First-principles data

[HSE06] tetragonal Bi2WO6 (bismuth tungstate) in P42/mnm: computed largest gap near EF = 2.380 eV, computed occupied-unoccupied gap = 2.380 eV
[r²SCAN] La3Cu3Sb4 in I-43d, Sr substituting for La, 1 in 12: computed largest gap near EF = 0.376 eV, computed occupied-unoccupied gap = 0.000 eV
[HSEsol+SOC] trigonal ZrSn4S2Se8 in P3m1, neutral Se-site vacancy (site 5 of 8), 45-atom simulation cell: computed largest gap near EF = 0.796 eV, computed occupied-unoccupied gap = 0.796 eV
[r2SCANh] tetragonal SnGe9Si2 in P-4m2, neutral Ge-on-Sn antisite defect, 48-atom simulation cell: computed largest gap near EF = 0.783 eV, computed occupied-unoccupied gap = 0.783 eV
[r2SCAN+rVV10] ZnS in P3m1, Ru substituting for Zn (site 5 of 8), 1 in 24: computed largest gap near EF = 0.484 eV, computed occupied-unoccupied gap = 0.000 eV; vs measured: undoped ZnS (phase not stated): band gap = 3.7 eV (bulk)
[RS-DDH] orthorhombic TlPbBr3 in Cmcm: computed largest gap near EF = 3.900 eV, computed occupied-unoccupied gap = 3.900 eV
[HSE06] orthorhombic GaAlNP in Pmn21, Mn-for-Al substitution, 12.5% Mn-doped: computed largest gap near EF = 0.441 eV, computed occupied-unoccupied gap = 0.441 eV, total spin magnetic moment of the cell = 4 Bohr magnetons, largest local spin magnetic moment μ_spin = 3.741 Bohr magnetons
[revPBE0] CaIrO3-type magnesium metasilicate, Cd-for-Mg substitution, 1 out of 6: computed largest gap near EF = 7.064 eV, computed occupied-unoccupied gap = 7.064 eV; vs measured: undoped MgSiO3 (enstatite, Pbca): band gap = 8.8 eV (300 K, normal-incidence specular reflectance)
[PBE0] monoclinic MgZn5S2Se4 in Cm: computed largest gap near EF = 3.344 eV, computed occupied-unoccupied gap = 3.344 eV
[PBEsol] ScSbO4 in C2/c, Se substituting for O (next to 2 Sb and 1 Sc), 1 in 16: computed largest gap near EF = 1.843 eV, computed occupied-unoccupied gap = 1.843 eV
[HSE06] trigonal Zn3SSe2 in P3m1, Te-for-S substitution (site 2 of 2), 1 out of 8: computed largest gap near EF = 2.513 eV, computed occupied-unoccupied gap = 2.513 eV
[HISS] monoclinic Rb3FeO3 in C2/m, Cd-for-Fe substitution, 1 out of 4: computed largest gap near EF = 2.235 eV, computed occupied-unoccupied gap = 2.235 eV, total spin magnetic moment of the cell = 4 Bohr magnetons, largest local spin magnetic moment μ_spin = 3.933 Bohr magnetons
[PBEsol] CoS2Cl2 in C2/m, N substituting for S (3-fold site), 1 in 12 (remark: doubtful: the moment doesn't fit the electron count, so bands are partly filled on this k-mesh): computed largest gap near EF = 0.312 eV, computed occupied-unoccupied gap = 0.000 eV
[HSE06] Lu2Si2O7 in C2/m, Ta substituting for Lu, 1 in 6: computed largest gap near EF = 4.445 eV, computed occupied-unoccupied gap = 1.695 eV, total spin magnetic moment of the cell = 2 Bohr magnetons; vs measured: undoped Lu2Si2O7 (C2/m): optical gap = 7.15 eV (10 K, exciton peak in synchrotron VUV luminescence excitation)
[DSH] wurtzite GaN in P63mc: computed largest gap near EF = 3.696 eV, computed occupied-unoccupied gap = 3.696 eV; vs measured: band gap = 3.39 eV (2H, direct)
[HSE06] tetragonal BeCu2SiSe4 in I-42m, S-for-Se substitution, 1 out of 16: computed largest gap near EF = 1.824 eV, computed occupied-unoccupied gap = 1.824 eV
[r²SCAN] ZnMn3O7 in R-3, neutral O vacancy (next to 3 Mn), 44-atom cell (remark: not the ground state): computed largest gap near EF = 0.834 eV, computed occupied-unoccupied gap = 0.572 eV
[PBEsol] In4TeS3 in Pm: computed largest gap near EF = 0.444 eV, computed occupied-unoccupied gap = 0.444 eV
[LDA] trigonal MnS2O6F2 (manganese(II) fluorosulfate) in P-3, neutral Mn-on-S antisite defect, 33-atom simulation cell: computed largest gap near EF = 0.795 eV, computed occupied-unoccupied gap = 0.000 eV
[HSE06] monoclinic Sn2OFBr in C2/m, In-for-Sn substitution, 1 out of 12 (remark: doubtful: this method may have relaxed the cell to another structure than the given one): computed largest gap near EF = 1.389 eV, computed occupied-unoccupied gap = 1.389 eV
[HSE06] monoclinic Cd3Zn4O7 in Cm: computed largest gap near EF = 1.232 eV, computed occupied-unoccupied gap = 1.232 eV
[DSH] HBiSe2O6 in Cmc21: computed largest gap near EF = 6.239 eV, computed occupied-unoccupied gap = 6.239 eV
[MS1] rhombohedral K3Ag3Sb2 in R-3m, As-for-Sb substitution, 1 out of 8: computed largest gap near EF = 1.413 eV, computed occupied-unoccupied gap = 1.413 eV
[HSE06] monoclinic In6GaP5As2 in Cm, neutral As-on-P antisite defect (site 4 of 5), 42-atom simulation cell: computed largest gap near EF = 0.708 eV, computed occupied-unoccupied gap = 0.708 eV
[r2SCAN+D3(BJ)] K2PdO2 in Cmc21: computed largest gap near EF = 1.846 eV, computed occupied-unoccupied gap = 1.846 eV
[HSE12s] hexagonal MoTe2 (molybdenum ditelluride) in P-6m2, As-for-Te substitution (site 2 of 3), 2.38% As-doped: computed largest gap near EF = 0.796 eV, computed occupied-unoccupied gap = 0.293 eV, total spin magnetic moment of the cell = 1 Bohr magnetons, largest local spin magnetic moment μ_spin = 0.590 Bohr magnetons; vs measured: undoped MoTe2 (phase not stated): band gap = 1.0 eV (bulk)
[HSE06+D3(BJ)] Al2In13Ga9Se24 in P3, far pair: computed largest gap near EF = 1.353 eV, computed occupied-unoccupied gap = 1.353 eV
[PBEsol] rhombohedral RbSnCl3 (rubidium tin trichloride) in R-3: computed largest gap near EF = 3.384 eV, computed occupied-unoccupied gap = 3.384 eV
[HSE06] monoclinic Mg2Sn2P3As in C2, Au-for-Mg substitution, 1 out of 12: computed largest gap near EF = 1.370 eV, computed occupied-unoccupied gap = 0.000 eV
[PBE0] wolframite-type indium vanadate in P2/c: computed largest gap near EF = 3.877 eV, computed occupied-unoccupied gap = 3.877 eV
[GFN1-xTB (tight binding)] Li2Ti6O13 in C2/m: computed largest gap near EF = 1.853 eV, computed occupied-unoccupied gap = 1.853 eV; vs measured: band gap = 3.52 eV (powder)
[r2SCANh] monoclinic Be2HgZnS4 in Cm: computed largest gap near EF = 2.831 eV, computed occupied-unoccupied gap = 2.831 eV